Calculated properties

Q: What does PBEsol give for HfSiO₄ (I4₁/amd) (at 15 GPa)?
A: The calculated E_g^dir is 6.107 eV.

Task: estimate the PBE0+SOC result for SrHfO3 (C2/m).
Answer: calculated E_g^dir 6.016 eV
In experiments on SrHfO3 (Pnma), the band gap is 6.1 eV (film, spectroscopic ellipsometry).

Q: What does r2SCAN+rVV10 give for ordered W₀.₂₅Mo₀.₇₅Te₂ (Imm2)?
A: The calculated E_g^dir is 1.033 eV.

Task: estimate the LDA result for 2H-WSe2 (P63/mmc) (+1% uniaxial strain along [11-20]).
Answer: calculated E_g^dir 1.434 eV
When unstrained WSe2 (P63/mmc) is measured, the smallest direct gap is 1.62 eV (300 K, piezoreflectance).

Q: What does PBEsol give for Li2GaAlSe2S2 (C2)?
A: The calculated E_g^dir is 2.099 eV.

Q: What does HSE06+D3 give for SeICl (P1)?
A: The calculated E_g^dir is 2.055 eV.

Task: estimate the PBEsol+U result for ZnO (R3m).
Answer: calculated E_g^dir 1.264 eV
Experiment gives ZnO (P63mc) a band gap of 3.37 eV (300 K).

Q: What does HSE06 give for ordered InP₀.₂As₀.₈ (Imm2)?
A: The calculated E_g^dir is 0.549 eV.